DFT results

Within r2SCAN+D4, a sheet of InTeI (P21/c) (2 layers) is found to have a calculated energy gap of 2.20 eV.
A (110) slab of monoclinic indium pyrosilicate (In$_2$Si$_2$O$_7$) (C2/m) (15.7 Å thin film) was studied in HSE06@PBE, where its calculated energy gap equals 3.96 eV.
Within HSE06@PBE, a (110)-oriented orthorhombic PtSe$_4$Sn surface (Imma) (10.9 Å thin film) is found to have a calculated energy gap of 0.91 eV.
Within r2SCAN+rVV10, MgSn2GeO4 (Pm) is found to have a calculated energy gap of 1.04 eV.
Within DFT (PBE), a (001)-oriented gamma-CuTi surface (P4/nmm) (17.8 Å thin film) is found to have a calculated energy gap of 0.00 eV.
Within HSEsol, orthorhombic AlAs$_2$In$_2$Sb (Imm2) is found to have a calculated energy gap of 0.71 eV.
Within HSEsol, NaLaO2 (I41/amd) is found to have a calculated energy gap of 4.45 eV.
A thin (11$\bar{2}$0)-oriented layer of AsSbSiZn (roughly 8 angstroms thick, using the ordered phase's crystallographic axes) was studied in DFT (PBEsol), where its calculated energy gap equals 0.28 eV.
Within DFT (PBEsol), a (100)-oriented orthorhombic Si$_4$TaW surface (Cmmm) (4.6 Å thin film) is found to have a calculated energy gap of 0.00 eV.
The (010) surface of monoclinic HfO2 (P21/c) (10.4 Å film) was studied in HSE06@PBE, where its calculated energy gap equals 3.32 eV. Experimentally, bulk HfO2 (monoclinic, P21/c) has a band gap of 6.0 eV (approximate).
A (100) slab of matlockite (ClFPb) (6.1 Å thin film) was studied in HSE06@PBE, where its calculated energy gap equals 4.34 eV. In the lab, bulk ClFPb (P4/nmm) shows an optical gap of 4.59 eV (single crystal, transmission edge).
Within MS2, zincblende GeSi is found to have a calculated energy gap of 0.98 eV. When Si0.5Ge0.5 (alloy, amorphous) is measured, the optical gap is 1.43 eV (film, hydrogenated a-Si,Ge:H, about 50 at.% Ge, magnetron sputtered, Tauc plot).
rhombohedral Li$_2$NbO$_6$Ta (R3) was studied in PBE0@PBE, where its calculated energy gap equals 6.13 eV.
Within DFT-LDA, a 2D slab of hexagonal gallium monosulfide (GaS) (P6$_3$mc) (3 ML) is found to have a calculated energy gap of 1.68 eV. As measured, GaS (2H hexagonal, P63/mmc) has a band gap of 2.7 eV (few layers, 5 layers, spectroscopic imaging ellipsometry).
A (11-20) film of AlBN2 (about 7 Å thick, with As for the outermost N) was studied in HSE06@PBE, where its calculated energy gap equals 2.42 eV.
Within DFT (PBEsol), orthorhombic Cd$_5$S$_4$Se (Imm2) is found to have a calculated energy gap of 0.81 eV.
A 2D slab of 2H-molybdenum(IV) telluride (2 ML) was studied in r2SCAN+rVV10, where its calculated energy gap equals 1.13 eV. When MoTe2 (P63/mmc) is measured, the optical gap is 1.1 eV (monolayer, direct).
Within DFT-LDA, a 2D slab of Br$_3$Cl$_2$Cr$_2$I is found to have a calculated energy gap of 1.32 eV.
a (100)-oriented orthorhombic CdS$_2$SeZn$_2$ surface (Imm2) (8.0 Å thin film) was studied in GLLB-SC, where its calculated energy gap equals 3.30 eV.
a (110)-oriented tetragonal silver gallium disulfide surface (4.0 Å thin film) was studied in HSE06@PBE, where its calculated energy gap equals 3.63 eV. In the lab, bulk AgGaS2 (I-42d) shows a band gap of 2.73 eV.
Within HSE06@PBE, NaSi2N3 (Cmc21) is found to have a calculated energy gap of 5.71 eV.
Within DFT (PBEsol), a (10$\bar{1}$0)-oriented hexagonal BaBiLi surface (P$\bar{6}$2m) (14.5 Å thin film) is found to have a calculated energy gap of 0.44 eV.
Within HSE06@PBE, a (10$\bar{1}$0)-oriented wurtzite zinc monosulfide surface (P6$_3$mc) (6.6 Å thin film) is found to have a calculated energy gap of 3.58 eV. Experiment gives bulk ZnS (2H, P63mc) a band gap of 3.91 eV (2 K, gap at Gamma).
orthorhombic CuGe$_2$Ir (Pnnm) was studied in rSCAN, where its calculated energy gap equals 0.00 eV.
a (0001)-oriented trigonal CoNi$_2$ surface (P$\bar{3}$m1) (12.0 Å thin film) was studied in DFT-LDA, where its calculated energy gap equals 0.00 eV.
Within DFT-LDA, the (010) surface of Pd2Pt4Ge3 (Amm2) (5.8 Å film) is found to have a calculated energy gap of 0.00 eV.
a (0001)-oriented corundum-type diindium trioxide surface (7.4 Å thin film) was studied in HSE06@PBE, where its calculated energy gap equals 2.84 eV. Experiment gives bulk In2O3 (corundum (α), R-3c) an optical gap of 3.7 eV.
A 2D slab of Pt$_2$Se$_4$Te$_2$Ti was studied in hybrid DFT (HSE06), where its calculated energy gap equals 0.83 eV.
a (110)-oriented tetragonal NbSe$_8$Ta surface (P422) (12.5 Å thin film) was studied in r2SCAN+D3(BJ)-ATM, where its calculated energy gap equals 0.00 eV.
trigonal Al$_5$GaN$_4$P$_2$ (P31m) was studied in HSE06@PBE, where its calculated energy gap equals 1.86 eV.
A sheet of BP (P63/mmc) (2 layers) was studied in DFT (r2SCAN), where its calculated energy gap equals 0.66 eV. When bulk BP (F-43m) is measured, the band gap is 2.0 eV (298 K).
Within DFT (PBE), a thin (001)-oriented layer of lithium fluoride (LiF) (approx. thickness 10 Å, Ag instead of the outermost Li) (remark: doubtful: the gap is so narrow that the bands may be crossed or inverted) is found to have a calculated energy gap of 0.04 eV.